{"compound": "In3P2As", "space_group": "I-4m2", "system": "(100) surface, 8.5 Å film", "method": "HSE03", "ionization energy [eV]": 5.38}
{"compound": "CaSc2CO2", "space_group": "I4/mmm", "system": "neutral O vacancy, 30-atom cell, from the pure elements", "method": "GGA-PBE", "defect formation enthalpy ΔH_f [eV]": 6.15}
{"compound": "β-Ge3N4", "method": "PET-MAD-S 1.6+D3(BJ) (machine-learned potential)", "ΔH_f [eV/atom]": -0.24, "measured": "Ge3N4 (phase not stated): formation enthalpy = -15.1 kcal/mol (298 K)"}
{"compound": "RbAu4In2", "space_group": "I4/mcm, No. 140", "system": "neutral Au-on-In antisite defect (Au_In), 28-atom supercell, elemental reference states", "method": "PBE+D4", "remark": "doubtful: it includes the strain energy of another functional's geometry", "defect formation enthalpy ΔH_f [eV]": 0.68}
{"compound": "As2O3", "space_group": "Fdd2, No. 43", "system": "nanosheet, 1-layer", "method": "HSE06@PBE", "calculated E_g (direct) [eV]": 5.591, "measured": "bulk As2O3 (monoclinic, P21/c): band gap = 4.0 eV"}
{"compound": "Sc4O3Se2S(100) surface", "space_group": "C2, No. 5", "system": "4.4 Å slab", "method": "GGA-PBE", "ionization energy [eV]": 5.41}
{"compound": "thortveitite-type In2Ge2O7", "method": "PBE0@PBE", "calculated VBM–CBM gap [eV]": 4.45, "measured": "band gap = 4.43 eV"}
{"compound": "GaAlB3N5", "space_group": "R3m", "method": "PET-OMat-S (machine-learned potential)", "bulk modulus B [GPa]": 255}
{"compound": "TaNbAsP", "space_group": "Imm2, No. 44", "method": "PET-OMat-S (machine-learned potential)", "Hill shear modulus [GPa]": 100.1, "E_Hill [GPa]": 253.6}
{"compound": "Co2NiAl", "space_group": "I4/mmm, No. 139", "system": "substitutional Cd on the Al site (Cd_Al), 20% Cd doping", "method": "GGA-PBE", "cell length a [Å]": 3.556, "c [Å]": 7.455, "mean dopant–neighbour distance over the 12 closest atoms [Å]": 2.618, "atomic volume change ΔΩ/Ω_0 [%]": 3.129}
{"compound": "NbMoSSe3", "space_group": "P3m1, No. 156", "system": "neutral vacant Nb site (Va_Nb), 24-atom supercell", "method": "PBE+D2", "density of states N(E) averaged over approximately E_F ± 0.4 eV [states/eV per atom]": 0.250}
{"compound": "NiNb2S5", "space_group": "Cmcm, No. 63", "system": "nanosheet, 1-layer", "method": "GGA-PBEsol", "calculated VBM–CBM gap [eV]": 0.00}
{"compound": "2H-AuAlO2(10-10) surface", "space_group": "P6_3/mmc, No. 194", "system": "5.1 Å slab", "method": "HSE06@PBE", "calculated VBM–CBM gap [eV]": 1.25}
{"compound": "HfZrTi2O8", "space_group": "Pm, No. 6", "method": "RPBE", "ΔH_f [eV/atom]": -3.10}
{"compound": "AlN", "space_group": "Fm-3m", "method": "MS2", "volume per atom [Å³ per atom]": 8.3, "measured": "AlN (P63mc): volume = 10.43 Å³/atom (diffraction)"}
{"compound": "MgFeF4", "system": "film with its surfaces parallel to the (100) planes, ~10 Å thick ({110} of the parent tetragonal lattice), outermost F replaced by Br", "method": "r2SCAN meta-GGA", "density of states N(E) averaged over approximately E_F ± 0.2 eV [states/eV per atom]": 0.426, "spin polarization ratio near the Fermi energy [%]": -84.37, "largest single-site spin moment (m_max) [Bohr magnetons]": 3.465}
{"compound": "PtTe2", "space_group": "P-3m1", "system": "(10-10) surface, 10.5 Å film", "method": "GGA-PBE", "WF [eV]": 4.87, "measured": "PtTe2 (1T, P-3m1): work function = 4.65 eV (single crystal, (001) face, ultraviolet photoelectron spectroscopy)"}
{"compound": "CdGeN2", "space_group": "P3m1", "system": "(11-20) surface, 4.9 Å film", "method": "PET-OMAD-S (machine-learned potential)", "surface formation energy [J m-2]": 0.89}
{"compound": "rock-salt YS(001) surface", "space_group": "Fm-3m, No. 225", "system": "10.9 Å slab", "method": "r2SCAN meta-GGA", "WF [eV]": 2.34}
{"compound": "MgZnGe2O6", "space_group": "R3", "method": "rigid-ion Morse (force field)", "volume per atom [Å³ per atom]": 9.8}
{"compound": "ordered In0.5Al0.5N(11-20) surface", "space_group": "P3m1, No. 156", "system": "4.9 Å slab", "method": "PET-OMAD-S (machine-learned potential)", "surface formation energy [J m-2]": 1.62}
{"compound": "InSc2N3", "space_group": "Amm2, No. 38", "method": "DFT-LDA", "remark": "doubtful: it includes the strain energy of another functional's geometry", "ΔH_f [eV/atom]": -1.49}
{"compound": "TaMnGe4(100) surface", "space_group": "C2/m, No. 12", "system": "4.1 Å slab", "method": "GGA-PBEsol", "total magnetic moment per atom [μB/atom]": 0.47}
{"compound": "IrNi2CuPtAl5", "space_group": "Cm, No. 8", "method": "GGA-PBE", "density of states N(E) averaged over approximately E_F ± 0.4 eV [states/eV per atom]": 0.365, "IrNi2Cu2Al5–IrNi2Pt2Al5 mixing energy (Cm endmembers as reference) [meV atom⁻¹]": 2.652}
{"compound": "CdSnO3(001) surface", "space_group": "Pnma, No. 62", "system": "8.2 Å slab", "method": "MACE-MPA-0 (machine-learned potential)", "surface formation energy [J m-2]": 1.08}
{"compound": "InAl5P6", "space_group": "P3m1, No. 156", "system": "neutral vacant Al site (Va_Al) (site 1 of 5), 48-atom supercell, elemental reference states", "method": "PBE+D3(BJ)", "remark": "doubtful: it includes the strain energy of another functional's geometry", "defect formation enthalpy ΔH_f [eV]": 4.63}
{"compound": "GaAlSb2", "space_group": "R3m", "system": "(11-20) surface, 11.0 Å film", "method": "revPBE", "remark": "doubtful: it includes the strain energy of another functional's geometry", "surface formation energy [J m-2]": 0.46}
{"compound": "PtAl7", "space_group": "Fmmm", "method": "GGA-PBEsol", "density of states N(E) averaged over approximately E_F ± 0.4 eV [states/eV per atom]": 0.327}
{"compound": "GaAl2N3(100) surface", "space_group": "Cmc2_1, No. 36", "system": "9.4 Å slab", "method": "HSE06@PBE", "calculated E_g (direct) [eV]": 3.941, "measured": "GaAl2N3 (alloy, P63mc): band gap = 4.87 eV (film, optical transmittance and reflectance)"}
{"compound": "In2SbBi", "space_group": "P4mm, No. 99", "system": "nanosheet, 4-layer slab", "method": "DFT-LDA", "remark": "doubtful", "density of states N(E) averaged over approximately E_F ± 0.2 eV [states/eV per atom]": 0.253}
{"compound": "ordered MoS0.5Se1.5", "space_group": "P2_1/m, No. 11", "system": "nanosheet, 2-layer slab", "method": "PBE+D3(BJ)", "remark": "doubtful", "electron effective mass m* [mₑ]": 1.02}
{"compound": "Ge2PBr", "space_group": "Pmn2_1, No. 31", "system": "nanosheet, 2-layer slab", "method": "rev-vdW-DF2", "E_vac − E_CBM [eV]": 4.51}